Calculated properties

As measured, MnCoGe (P63/mmc) has an ordered moment of 2.4 μB (hexagonal Ni2In-type, for Mn, NMR). Within DFT-r2SCAN, MnCoGe (P63/mmc) is found to have a density of states N(E) averaged over approximately E_F ± 0.2 eV of 0.387 states/eV per atom, a DOS spin polarization near E_F of -1.22 % and a largest single-site spin moment (m_max) of 3.663 μB.

Within MS-PBEl, Hf2RhCu3Al2 (P3m1) is found to have a density of states N(E) averaged over approximately E_F ± 0.2 eV of 0.491 states/eV per atom.

Within revTPSS, MoRu5 (Cmmm) is found to have a density of states N(E) averaged over approximately E_F ± 0.2 eV of 1.080 states/eV per atom.

Within DFT-HSE06, orthorhombic titanium monosilicide (TiSi) (Cmmm) (uniaxial strain ε = +1.5% along [001]) is found to have a density of states N(E) averaged over approximately E_F ± 0.2 eV of 0.384 states/eV per atom, a mean magnitude of the group velocity on the Fermi surface of 5.519 10⁵ m/s, a strain energy of 1.148 meV/atom and a uniaxial stress (tension positive) of 2.296 GPa.

orthorhombic Ca2CoO3 (Immm) was studied in DFT-PBEsol, where its density of states N(E) averaged over approximately E_F ± 0.2 eV equals 0.522 states/eV per atom, its DOS spin polarization near E_F equals -76.18 % and its largest single-site spin moment (m_max) equals 0.997 μB.

tetragonal MnRu2PtNi4 (P4/mmm) was studied in PBEsol+SOC, where its density of states N(E) averaged over approximately E_F ± 0.2 eV equals 1.464 states/eV per atom, its largest single-site spin moment (m_max) equals 2.574 μB and its largest absolute orbital contribution to an atom's magnetic moment equals 0.043 μB.

orthorhombic Sr2AuIn (Amm2) was studied in mBEEF, where its density of states N(E) averaged over approximately E_F ± 0.2 eV equals 0.799 states/eV per atom and its mean magnitude of the group velocity on the Fermi surface equals 4.125 10⁵ m/s.

Within DFT-HSE06, rhombohedral DyInSe2 (R-3m) is found to have a density of states N(E) averaged over approximately E_F ± 0.2 eV of 0.907 states/eV per atom, a DOS spin polarization near E_F of -85.65 % and a largest single-site spin moment (m_max) of 4.764 μB.